formula  space group  system  functional  remark  cell volume per atom [Å³/atom]  expt.
Hg<sub>3</sub>SeTe<sub>2</sub>  #186  -  SOGGA  -  32.3  -
YZrN2  R-3m  -  MACE-MPA-0 (machine-learned potential)  -  13.3  -
TaP  #109  -0.8% [110] uniaxial strain  WC  -  15.5  -
Al<sub>2</sub>MgSiO<sub>6</sub>  #148  -  PBEsol  -  9.0  -
CS<sub>2</sub>  #64  pressure: 1.5 GPa  r2SCAN+D3(BJ)  -  22.4  -
Cd<sub>2</sub>PbRb<sub>2</sub>Se<sub>4</sub>  #12  -  PBEsol  -  30.4  -
GeS<sub>2</sub>  #194  -  rev-vdW-DF2  -  18.6  GeS2 (I-42d): volume = 22.88 Å³/atom (diffraction)
OsMn<sub>5</sub>  #65  -  r²SCAN  doubtful: it relaxed to a cell whose proportions differ from the given one's by over 8%  13.4  -
Ga6Se5S  P3m1  -  HSE06+D3(BJ)  -  23.1  -
Bi<sub>3</sub>Ni<sub>2</sub>In<sub>4</sub>Ag<sub>2</sub>Sb  #5  -  r2SCAN+rVV10  -  22.0  -
ZnAgCaSi<sub>2</sub>  #119  +3% (001) biaxial strain  OFR2  -  18.8  -
GaMnSi  #139  +1% (001) biaxial strain  PBEsol  -  13.3  -
Cs2FeCdC6N6  Fm-3m  at 2 GPa  r²SCAN  -  18.7  -
CaC2-type YC<sub>2</sub>  -  -1% (001) biaxial strain  PBEsol  -  13.2  unstrained YC2 (I4/mmm): volume = 13.95 Å³/atom (diffraction)
InAu<sub>2</sub>Pd  #119  -  optB86b-vdW  -  17.5  -
Cs2ZnGeCl6  Fm-3m  -  PET-OMAD-S (machine-learned potential)  -  26.3  -
ordered In<sub>0.4</sub>Al<sub>0.6</sub>As  #119  pressure: 3 GPa  PBEsol  -  23.8  -
HfTiSe4  P2/m  -2% biaxial strain in the (100) plane  optB88-vdW  -  23.5  -
Al<sub>4</sub>BAs<sub>5</sub>  #160  -  PBEsol  -  21.0  -
Al<sub>4</sub>In<sub>3</sub>P<sub>3</sub>As<sub>4</sub>  #160  -  r²SCAN  -  24.1  -
ZnHf<sub>2</sub>N  #194  pressure: 4.5 GPa  PET-OMat-S (machine-learned potential)  -  15.3  -
ordered GaP<sub>0.8</sub>Sb<sub>0.2</sub>  #160  pressure: 1.5 GPa  HSE06  -  21.6  -
Ga<sub>3</sub>ZnBa  #119  -  r2SCAN+D4+SOC  -  21.7  -
MoSi<sub>4</sub>C<sub>5</sub>  #156  -  r²SCAN  -  10.9  -